Simulation summary

DFT-PBEsol run on L21 HfNi2Al, neutral Al on the Ni site, vs. pure elements, 32 atoms/cell finished: formation energy = 1.01 eV
DFT-r2SCAN run on HgPb2Br4 [C2/m], (001) face, 21.7 Å thin film finished: mean distance to the nearest neighbour = 3.023 Å, distance between the film's outermost nuclei = 22.59 Å, shortest distance between two atoms = 2.930 Å
DFT-PBEsol run on Ba2Ca2Sn2AsP3 [Cm] finished: hole mass (harmonic mean over directions) = 0.318 m_e, energy of mixing from BaCaSnAs2 and BaCaSnP2 in the Cmc21 structure = 6.981 meV/atom
DFT-r2SCAN run on Ga2AsSb [P3m1], Ge substituting for Ga (next to 4 Sb), 1 in 16 (remark: doubtful) finished: substitution energy = 1.08 eV
DFT-r2SCAN run on Ta3Mo4Cr [P4/mmm], (110) face, 4.5 Å thin film finished: mean distance to the nearest neighbour = 2.533 Å, distance between the film's outermost nuclei = 2.140 Å, shortest distance between two atoms = 2.334 Å
DFT-PBEsol run on AgBiSF2 [Cmcm] finished: volume = 19.4 Å³ per atom
DFT-HSE06 run on LiZrSe2 [P-3m1] (remark: doubtful: it includes the strain energy of another functional's geometry) finished: formation energy = -1.51 eV per atom
DFT-r2SCAN run on TlCl (thallous chloride) [Fm-3m] finished: lattice constant a = 6.430 Å; vs lab value: TlCl (Fm-3m): a = 6.3 Å (film)
PBEsol+DMFT run on OsAl, slab cut parallel to the (110) plane, ≈11 Å thick, Os → Fe substitution at the outermost Os sites finished: largest lasting moment of a d shell in the paramagnet = 2.002 μB, largest instantaneous moment of a d shell = 2.373 μB
DFT-HSE06 run on ordered ZnS0.25Se0.75 [P3m1], neutral Cu interstitial defect, 32 atoms/cell finished: calculated gap between filled and empty levels = 0.000 eV
DFT-r2SCAN run on PbSn2ZnS4 [P1], Ga at the Zn position, 1 out of 4 finished: substitution energy = 0.91 eV
DFT-PBEsol run on TbTlSe2 [R-3m], (11-20) face, 4.1 Å thin film finished: work function = 4.53 eV